At the BEEF-vdW level, HfSe in P-6m2 shows a lowest optical phonon at the zone centre (negative if imaginary) of 204.8 cm⁻¹.

According to MACE-MPA-0 (machine-learned potential), RuPdZnGa in F-43m has an energy of formation of -0.4 eV/atom.

At the SCAN+rVV10 level, TiZn2 in P-62m (keeping the ScZn2 lattice) shows a calculated band gap of 0.0 eV.

According to rVV10, ZrSn3S6Te2 in P3m1 has a volume of 26 Å³/atom.

At the WC level, Cs2KRbTe2 in P-4m2 shows a calculated band gap of 1.9 eV.

At the HSE06 level, SrLaRh2N2 in P-4m2 shows an elastic constant C33 of 146.1 GPa, an elastic constant C44 of 35.32 GPa, a Poisson's ratio (Hill average) of 0.318, a longitudinal speed of sound in a polycrystal of 5.153 km/s, a transverse speed of sound in a polycrystal of 2.662 km/s and an elastic Debye temperature of 338.1 K.

According to SCAN, LiNbIrTl in F-43m has a calculated smallest direct gap of 1.336 eV.

At the HISS level, MgHg3O4 in P-43m (remark: doubtful) shows a calculated band gap of 0.8 eV.

At the MS2 level, K2MgCdP2 in P-4m2 (keeping the K2MgCdAs2 lattice) shows a calculated band gap of 1.2 eV.

At the r²SCAN level, ditungsten nitride in P63/mmc (+1.6% equibiaxial strain in (0001)) shows a volume of 12 Å³/atom.

At the PET-MAD-S 1.6 (machine-learned potential) level, CsCl-type PdAl (+1.2% equibiaxial strain in (001)) shows a lowest optical phonon at the zone centre (negative if imaginary) of 230.8 cm⁻¹.

Measurements on Cu3Sn (Cmcm) find a volume of 14.27 Å³/atom (293 K, diffraction). At the vdW-DF2 level, Cu3Sn in Pm-3m shows a volume of 16 Å³/atom.

According to HSE06, Sc4AsSb2Bi in P2/m (-2.4% biaxial strain in the (001) plane) has a density of states within about 0.2 eV of the Fermi level of 0.110 states/eV per atom, an energy relative to the unstrained cell of 11.32 meV/atom and a mean in-plane stress, positive in tension of -3.163 GPa.

At the PBEsol level, zinc tin phosphide in R3m (remark: without LO-TO splitting) shows a top optical phonon of 332 cm-1.

At the PET-OMat-S (machine-learned potential) level, half-Heusler LuNiSb in F-43m shows an energy of formation of -0.9 eV/atom.

According to PET-OMAD-S (machine-learned potential), AgCu8 in I4/mmm (+1.6% biaxial strain in the (001) plane) has an energy relative to the unstrained cell of 1.458 meV/atom and a mean in-plane stress, positive in tension of 1.250 GPa.

According to HSE06, Ba2Zn in Amm2 has a density of states within about 0.2 eV of the Fermi level of 0.770 states/eV per atom and a mean Fermi velocity of 3.536 10⁵ m/s.

According to PBEsol, In3AlAsSb3 in Pm has an elastic Debye temperature of 216.9 K.

At the BEEF-vdW level, Y3InN in Pm-3m (+1.5% equibiaxial strain in (001)) (remark: without LO-TO splitting) shows a top optical phonon of 402 cm-1.

As measured, unstrained YInO3 (P63cm) has a band gap of 3.8 eV (powder, diffuse reflectance edge). According to DSH+SOC, orthorhombic perovskite yttrium indium oxide (-1.5% equibiaxial strain in (001)) has a calculated band gap of 5.5 eV.

According to MACE-MPA-0 (machine-learned potential), BiCuSeTe in R-3m has an energy of formation of -0.2 eV/atom.

At the r²SCAN level, Hf5Pd3 in P4/mmm (keeping the Hf5Ni3 lattice) shows a density of states within about 0.2 eV of the Fermi level of 0.687 states/eV per atom.

According to MACE-MPA-0 (machine-learned potential), CsAgS in P-6m2 (remark: without LO-TO splitting) has a top optical phonon of 151 cm-1.

According to SevenNet-l3i5 (machine-learned potential), MgLuNi2P2 in P-3m1 has an elastic constant C44 of 33.37 GPa, a Poisson's ratio (Hill average) of 0.326, a longitudinal speed of sound in a polycrystal of 4.848 km/s, a transverse speed of sound in a polycrystal of 2.466 km/s and an elastic Debye temperature of 329.6 K.